Calculated properties

According to PET-OMAD-S (machine-learned potential), beta-silicon nitride (P6₃/m) (+0.8% biaxial strain parallel to (112̄0)) has a cell volume per atom of 10.6 A^3/atom. When unstrained Si3N4 (P63/m) is measured, the volume is 10.42 Å³/atom (diffraction).
At the rigid-ion Morse (force field) level, Zr3GeO8 (I-42m) (-0.8% biaxial strain in the (001) plane) shows a cell volume per atom of 10.9 A^3/atom. Measurements on unstrained Zr3GeO8 (I-42m) find a volume of 10.91 Å³/atom (diffraction).
According to PBEsol, Au₄NF (P4̄3m) (under 10 GPa pressure) (remark: doubtful) has a cell volume per atom of 17.0 A^3/atom.
According to vdW-DF-C09, LiFeN (P6₃mc) (uniaxial strain ∥ [0001]: +0.75%) has a cell volume per atom of 10.5 A^3/atom.
According to PBEsol, antiperovskite Ca3NBi (Pm-3m) has a cell volume per atom of 22.8 A^3/atom. When Ca3NBi (Pm-3m) is measured, the volume is 23.36 Å³/atom (diffraction).
At the PBE+U level, Sr2VSO6 (P-1) shows a cell volume per atom of 11.8 A^3/atom.
At the MACE-MPA-0 (machine-learned potential) level, La₂AgCuAs₄ (P4̄m2) shows a cell volume per atom of 21.9 A^3/atom.
At the r2SCAN level, NbMoGe₂Si₂ (Pm) (+1.5% biaxial strain parallel to (001)) shows a cell volume per atom of 15.9 A^3/atom.
According to SevenNet-l3i5 (machine-learned potential), VFeCoGe (F4̄3m) has a cell volume per atom of 11.9 A^3/atom.
At the r2SCAN level, PtNi₂Al₃ (Fmm2) (uniaxial strain ∥ [100]: -1.2%) shows a cell volume per atom of 13.3 A^3/atom.
At the rigid-ion Morse (force field) level, ordered Sn₀.₅Si₀.₅O₂ (Cmmm) (+2% biaxial strain parallel to (001)) shows a cell volume per atom of 10.3 A^3/atom.
At the PBEsol level, ordered Sn₀.₁Si₀.₄Ge₀.₅ (I4̄) (uniaxial strain ∥ [100]: +1%) shows a cell volume per atom of 22.7 A^3/atom.
At the PET-OMAD-S (machine-learned potential) level, BaSr₂Ge₃O₉ (P4/mmm) shows a cell volume per atom of 11.3 A^3/atom.
According to PBE, NaCl-type manganese telluride (remark: not the ground state) has a cell volume per atom of 23.9 A^3/atom. Experimentally, it has a volume of 26.73 Å³/atom (diffraction).
According to PBEsol, Nb₃AsP₂ (Cm) (ordered, space group Cm, 50% unlike pairs) has a cell volume per atom of 16.1 A^3/atom.
According to PBE, La₂Sb (I4/mmm) (-2% biaxial strain parallel to (001)) has a cell volume per atom of 32.0 A^3/atom. Experiment gives unstrained La2Sb (I4/mmm) a volume of 32.32 Å³/atom (diffraction).
At the MACE-MPA-0 (machine-learned potential) level, ScN (Fm-3m) (+1% uniaxial strain along [111]) shows a cell volume per atom of 11.6 A^3/atom. As measured, unstrained ScN (Fm-3m) has a volume of 10.94 Å³/atom (diffraction).
According to LDA, Cs₂CdSeSO₆ (R3m) (under 4.5 GPa pressure) has a cell volume per atom of 16.0 A^3/atom.
According to CHGNet 0.3.0 (machine-learned potential), Nb₂VN₃ (Cm) has a cell volume per atom of 10.3 A^3/atom.
At the PET-OMat-S (machine-learned potential) level, YAlN2 (P3m1) shows a cell volume per atom of 14.4 A^3/atom.
At the EAM (force field) level, Co₃Al (P3̄m1) (remark: not the ground state) shows a cell volume per atom of 12.2 A^3/atom.
According to PBE, ordered Ge₀.₅Si₂.₅N₄ (I4̄) has a cell volume per atom of 10.0 A^3/atom.
At the SevenNet-0 (machine-learned potential) level, CaMn₄O₈ (R3̄m) shows a cell volume per atom of 13.5 A^3/atom.
At the PBE level, HfGeO₄ (hafnium germanate) (I4₁md) shows a cell volume per atom of 11.3 A^3/atom. When HfGeO4 (I41/a) is measured, the volume is 10.34 Å³/atom (diffraction).